First-principles data

CuAu-I ordered GaInAs₂ (space group #115) by r2SCANh => calculated Eg 0.81 eV; vs experiment: Ga0.5In0.5As (alloy): band gap = 0.8 eV (polycrystal, 100 K, direct, n = 5e16 to 2.5e18 cm-3, photoconductivity)
wurtzite GaN (space group #186), +4.5% [11̄00]/[0001] shear strain by GW (G0W0@PBE) => calculated Eg 2.94 eV; vs experiment: unstrained GaN (wurtzite, P63mc): band gap = 3.4 eV (at Γ)
Ge₂OF₅ (space group #12) by HSE06 hybrid DFT => calculated Eg 4.60 eV
CuAgGeTe₃ (space group #8) by GGA-PBEsol => calculated Eg 0.00 eV
Mo₂S₃Te (space group #156), +1% uniaxial strain parallel to [112̄0] by GW (G0W0@PBE) => calculated Eg 0.59 eV
weberite-type TaY₃O₇ (space group #20) by HSE06@PBE => calculated Eg 5.48 eV
rutile TiO₂ (space group #136), -2% uniaxial strain parallel to [100] by HSEsol => calculated Eg 3.31 eV; vs experiment: unstrained TiO2 (rutile, P42/mnm): band gap = 3.0 eV
B2NP (space group P3m1) by rev-vdW-DF2 => calculated Eg 0.46 eV
Mo₃WS₈ (space group #25), (001) biaxial strain, ε∥ = +2.4%, ε⊥ = 0 by GFN1-xTB (tight binding) (remark: doubtful: it relaxed to a cell whose proportions differ from the given one's by over 8%) => calculated Eg 0.83 eV
Y2CdSe4 (space group Fd-3m), at 2 GPa by DFT-LDA => calculated Eg 0.35 eV
cubic Hf3N4 (space group I-43d), +2% biaxial strain in the (111) plane by HSE06@PBE => calculated Eg 2.08 eV; vs experiment: unstrained Hf3N4 (I-43d): band gap = 2.05 eV (soft X-ray absorption and emission spectroscopy)
BeTeO4 (space group I-4) by r2SCANh => calculated Eg 4.42 eV
Hg3S2Se (space group P-3m1), on the lattice of Pb3S2Se by r2SCAN meta-GGA => calculated Eg 0.00 eV
Nb₂WCN₂ (space group #187) by GGA-PBE => calculated Eg 0.00 eV
SnZnO₃ (space group #13), -2% (001) biaxial strain by HSEsol => calculated Eg 0.91 eV; vs experiment: SnZnO3 (phase not stated): band gap = 3.5 eV (1e+20 carriers per cm³)
Sc3AlN4 (space group C2/m), +4.5% shear strain between [100] and [010] by r2SCANh => calculated Eg 1.32 eV
HfTi3S8 (space group Cm) by GGA-PBEsol => calculated Eg 0.16 eV
Sn₂ZnGeO₄ (space group #8) by DFT-LDA => calculated Eg 1.11 eV
FeS (space group #194) by PBE+D2 => calculated Eg 0.00 eV; vs experiment: FeS (P-62c): band gap = 0.1 eV (p-type)
SnZrS₄, nanosheet by DFT-LDA (remark: doubtful: the gap is so narrow that the bands may be crossed or inverted) => calculated Eg 0.14 eV
wolframite-type ScTaO4 (space group P2/c), +1.6% biaxial strain in the (100) plane by GLLB-SC => calculated Eg 6.83 eV
double perovskite NbScBa₂O₆ (space group #225) by r2SCAN meta-GGA => calculated Eg 3.15 eV
MoRe₃O₁₂ (space group #65) by r2SCAN meta-GGA => calculated Eg 0.00 eV
GeInGaS₄ (space group #119) by GGA-PBEsol => calculated Eg 0.00 eV
Y2GaAlO6 (space group R3), on the lattice of Sc2GaAlO6 by HSE06 hybrid DFT => calculated Eg 6.34 eV
Zn₄MgS₅ (space group #160), +3% (0001) biaxial strain by GGA-PBE => calculated Eg 1.88 eV
KBSi2O6 (space group P212121) by HSE03 => calculated Eg 7.08 eV
Zn₄CdMgO₆ (space group #8), -2.4% uniaxial strain parallel to [010] by HSE06@PBE => calculated Eg 2.30 eV
PbSnSr₂O₆ (space group #25) by DFT-LDA => calculated Eg 0.00 eV
Zn₆S₅Se (space group #156) by r2SCAN meta-GGA => calculated Eg 2.22 eV
HfZr₃O₈ (space group #115), +2.25% (001) biaxial strain by GW (G0W0@PBE) => calculated Eg 5.17 eV
Al₂SeS (space group #31) by HSE06@PBE => calculated Eg 2.47 eV